DFT results

Compound  Space group  Case  experiment  Functional  Remark  Volume [Å³/atom]
hexagonal diamond Si  P63/mmc  -  Si (Fd-3m): volume 20.02 Å³/atom (300 K, diffraction)  r²SCAN  -  20.1
In1 N2 Y1  No. 123  -  -  GGA-PBEsol  -  13.7
Al1 Li1 N4 Si2  No. 82  -  -  GGA-PBE  -  9.8
InAlO3  R3  -  -  SevenNet-0+D3(BJ) (machine-learned potential)  -  10.6
Hf1 O8 Si1 Zr2  No. 121  -  -  MACE-MPA-0 (machine-learned potential)  -  11.0
Si4 Ti3 Zr1  No. 6  -  -  GGA-PBE  -  15.7
Ni1 W5  No. 65  at 7.5 GPa  -  PET-OMat-S (machine-learned potential)  -  15.0
HfZr4O10  R-3m  at 15 GPa  -  MACE-MPA-0 (machine-learned potential)  -  10.7
Cd1 Te1  -  -  volume 34.01 Å³/atom (diffraction)  r2SCAN+D4  -  34.8
Cr2 Hf1 N4 W1  No. 156  -  -  GGA-PBEsol  doubtful  9.3
Nb1 S4 Te4 W3  No. 6  +1.2% biaxial strain in the (010) plane  -  r2SCAN+D3(BJ)  -  22.9
Ba1 O6 Sr1 Zr2  No. 123  -  -  GGA-PBEsol  -  14.4